compound	space group	case	method	remark	result	experiment
NaFe2BiO6	R3	-	PBEsol	-	density of states within about 0.4 eV of the Fermi level 0.366 states/eV per atom; spin polarisation near the Fermi level -25.85 %; shear modulus (Hill average) 56.42 GPa; Young's modulus (Hill average) 148.9 GPa; elastic constant C11 257.4 GPa; elastic constant C12 133.3 GPa	-
Te4AsP3Se2	Cm	-	vdW-DF-cx	-	calculated band gap 0.33 eV	-
ZrW2S6	C2/m	-	r2SCAN+D3(BJ)	-	density of states within about 0.2 eV of the Fermi level 0.276 states/eV per atom	-
YHfGe	P4/nmm	-	r2SCAN+SOC	-	formation energy -0.76 eV/atom	-
α-TeO2	P41212	-2% biaxial strain in the (110) plane	PBEsol	-	volume 14.0 Å³/atom	unstrained TeO2 (P41212): volume = 14.66 Å³/atom (diffraction)
Zr3CN2	Cm	fixed Nb3CN2 cell	r2SCAN	-	mean distance to the nearest neighbour 2.219 Å; mean distance from the Zr site to its 6 nearest neighbours 2.241 Å	-
CdZn4Se4Te	Imm2	at a pressure of 1 GPa	HSE06	-	calculated band gap 1.62 eV	-
SrLaAg2Ga2	P-3m1	+1.2% uniaxial deformation along [11-20]	r2SCAN	doubtful: the k-mesh, or the interpolation on it, may be too coarse	energy relative to the unstrained cell 0.508 meV/atom; uniaxial stress, positive in tension 0.281 GPa	-
SrRuTeO6	P312	at a pressure of 5 GPa	HSE06	-	largest spin moment on one atom 1.324 μB	-
Mg6In2N	P4/mmm	-	PBEsol+SOC	doubtful: the average over energy may be far from the value at the Fermi level itself, and can even change the other way	density of states within about 0.2 eV of the Fermi level 0.331 states/eV per atom	-
Ag2In2SeS3	C2	biaxial ε∥ = +1.5%, (001) plane	r2SCAN	-	calculated smallest direct gap 0.701 eV	-
Ti2GaC	R-3m	-	HSE06	-	calculated band gap 0.00 eV	-
SrH4O2BrCl	Cm	-	PBEsol	-	formation energy -1.54 eV/atom	-
La2Au	R-3m	fixed La2Rh cell	HSEsol	-	density of states within about 0.2 eV of the Fermi level 0.824 states/eV per atom; mean Fermi velocity 4.134 10⁵ m/s	-
AuAsS2	Pm	-	SevenNet-l3i5+D3(BJ) (machine-learned potential)	doubtful: it relaxed to a cell whose proportions differ from the given one's by over 8%	lowest optical phonon at the zone centre (negative if imaginary) 57.27 cm⁻¹	-
Al2In	Pmmn	fixed Mg2In cell	LDA	-	density of states within about 0.2 eV of the Fermi level 0.478 states/eV per atom	-
Na2MgGeTe4	I-42m	-	PET-OMAD-S (machine-learned potential)	-	shear modulus (Hill average) 8.46 GPa; Young's modulus (Hill average) 22.51 GPa; elastic constant C11 27.52 GPa; elastic constant C12 19.85 GPa; elastic constant C13 12.90 GPa; elastic constant C33 57.14 GPa	-
BeZn2S2Te	Imm2	-	BEEF-vdW	-	volume 21.3 Å³/atom	-
BiSb3In4O12	Pm	-	PBEsol	-	bulk modulus 129 GPa	-
RaSrO2	R-3m	-	PBEsol	-	volume 19.7 Å³/atom	-
CdLaZnIn2	I4mm	-	r2SCAN+rVV10	-	density of states within about 0.2 eV of the Fermi level 0.248 states/eV per atom	-
tantalum diboride	Pmmn	-	r2SCAN	-	bulk modulus 257 GPa	TaB2 (AlB2-type hexagonal, P6/mmm): bulk modulus = 336.3 GPa (powder, equation of state from high-pressure X-ray diffraction)
ZrMoS4	Pm	+3% biaxial strain in the (001) plane, other dimensions held	TASK	-	density of states within about 0.2 eV of the Fermi level 0.526 states/eV per atom	-
rock-salt ZnO	Fm-3m	+1% uniaxial strain along [001], other dimensions held	PBEsol	without LO-TO splitting	highest zone-center phonon 237 cm-1	ZnO (P63mc): highest zone-centre phonon = 552 cm⁻¹ (the silent B1 mode, at 10 K, by inelastic neutron scattering, on a single crystal)
AlGa2	Fd-3m	-	r2SCAN	-	volume 17.9 Å³/atom	-
CoNiCuSn2	P3m1	+2% equibiaxial strain in (11-20), other strain components zero	r2SCAN	without LO-TO splitting	highest zone-center phonon 253 cm-1	-
ZnHfO3	Amm2	-	MACE-MPA-0 (machine-learned potential)	-	lowest optical phonon at the zone centre (negative if imaginary) 28.58 cm⁻¹	-
Cd5SSe3Te	R3m	+1.2% uniaxial deformation along [11-20]	r2SCAN	-	volume 29.4 Å³/atom	-
KHg2AlS4	I222	at a pressure of 1 GPa	mBEEF	-	volume 26.3 Å³/atom	-
CuGa3As2Te2	P-4m2	+1% biaxial strain in the (110) plane	HSE06	-	calculated smallest direct gap 0.852 eV	-
Ge6S5Se	C2/m	-	LDA	-	shear modulus (Hill average) 56.03 GPa; Young's modulus (Hill average) 134.3 GPa; Poisson's ratio (Hill average) 0.199; longitudinal speed of sound in a polycrystal 5.497 km/s; transverse speed of sound in a polycrystal 3.370 km/s; elastic Debye temperature 415.5 K	-
AlInGaAsP2	C222_1	-	SOGGA	doubtful	static dielectric constant 13.2	-